Calculated properties

La2MgSb4 (Pccm) by r2SCAN meta-GGA → calculated band-gap energy 0.00 eV
KZnSb (P6_3/mmc) by DFT (PBE) → volume per atom 32.4 Å³/atom [observed: volume = 31.24 Å³/atom (diffraction)]
Sr4FeO5 (Immm) by r2SCAN+U → ΔHf -2.75 eV per atom
LiFe3O4 (Pmmn) by r2SCAN+U → ΔHf -1.66 eV per atom
KNaB2S4 (C2) by a learned potential → energy of the lowest competing structure found in a search relative to this crystal (both relaxed with a machine-learning potential, not DFT) -12 meV atom⁻¹
BaB2Se6 (Cmce) by r2SCAN meta-GGA → magnetization M 0.00 μB/atom
niobium(II) sulfide (NbS) (P6_3mc) by DFT (PBE) → volume per atom 15.8 Å³/atom [observed: NbS (P-6m2): volume = 15.55 Å³/atom (diffraction)]
LiCuAl2Se4 (I-4) by r2SCANh → calculated band-gap energy 2.98 eV
LiMn4AsTe3 (Pmmn) by r2SCAN+rVV10 → volume per atom 25.6 Å³/atom
orthorhombic zinc germanium dinitride (Pna2_1) by HISS → HISS-predicted energy gap 4.07 eV, calculated excess of the smallest direct bandgap over the fundamental bandgap at the HISS level 0.00 eV [observed: band gap = 3.2 eV]
CoSnBr5F (P2_1) by r2SCAN+U (remark: the magnetic order is undecided) → largest atomic magnetic moment 2.56 Bohr magnetons, saturation magnetization 0.00 T, ferromagnetic stabilization energy relative to the lowest competing magnetic order 0.0 meV per magnetic atom
NiIrPS3 (Pmn2_1) by r2SCAN+rVV10 → ΔHf -0.63 eV per atom
NaBaPtH5 (Pmmm) by HSE06 hybrid DFT → ΔHf -0.48 eV per atom
Ga2GeSe (I-42d) by r2SCAN meta-GGA → ΔHf -0.35 eV per atom
KTlF4 (I4_1/amd) by optB86b-vdW → ΔHf -2.24 eV per atom
CsC8P (P-1) by r2SCAN+rVV10 → magnetization M 0.00 μB/atom
TlLaHf2S6 (Pmc21) by r2SCAN meta-GGA → calculated band-gap energy 1.34 eV
Fe2Ge (Pbcm) by r2SCAN meta-GGA → ΔHf 0.04 eV per atom
V2O3(OH) (P21/m) by r2SCAN+U → ρ_calc 4.32 g cm⁻³, energy above the lowest-energy combination of other phases 26 meV atom⁻¹
BaReO3Cl3 (Cc) by r2SCAN+rVV10 → ΔHf -2.03 eV per atom
RbBiFe2O5 (P2/c) by r2SCAN+U → largest atomic magnetic moment 3.68 Bohr magnetons, saturation magnetization 0.00 T, ferromagnetic stabilization energy relative to the lowest competing magnetic order -270 meV per magnetic atom
Tb2BeS4 (Pm) by HSE06 hybrid DFT (remark: 4f levels left out) → calculated band-gap energy 3.00 eV
Cs3Co2Fe2O8 (P1) by r2SCAN+U → ΔHf -1.51 eV per atom
Sb2Te2S (R-3m) by HSE06 hybrid DFT → calculated band-gap energy 0.46 eV
LiMnCl3 (P6_322) by r2SCAN+U → ρ_calc 2.82 g cm⁻³
CoRuI5 (C2/m) by r2SCAN+U+rVV10 → ρ_calc 5.89 g cm⁻³, energy above the lowest-energy combination of other phases 19 meV atom⁻¹, total density of states (TDOS) at EF 0.53 per eV per atom
Rb2NiMnCl6 (P4/mmm), double counting: following, kelvin: 600 by PBEsol+DMFT at 600 K, paramagnetic → PM-state E_gap (DMFT) 4.1 eV, largest long-lived local moment along one axis in paramagnetic DMFT 4.8 Bohr magnetons, largest instantaneous local magnetic moment along one axis from DMFT 4.84 Bohr magnetons
AuPb2 (Pnma) by r2SCAN meta-GGA → ρ_calc 11.84 g cm⁻³, energy above the lowest-energy combination of other phases 40 meV atom⁻¹, cohesive energy (E_coh) 3.06 eV per atom, total density of states (TDOS) at EF 0.44 per eV per atom
Sr15Ni3N2 (P-3m1) by r2SCAN meta-GGA → ρ_calc 3.19 g cm⁻³, cohesive energy (E_coh) 2.71 eV per atom
FeGa2 (Fmmm) by r2SCAN meta-GGA → magnetization M 0.00 μB/atom
Mg4ZnO5 (C2/m) by r2SCAN meta-GGA → ΔHf -2.69 eV per atom
Ag2Cr4O13 (P1) by r2SCAN+U → volume per atom 15.4 Å³/atom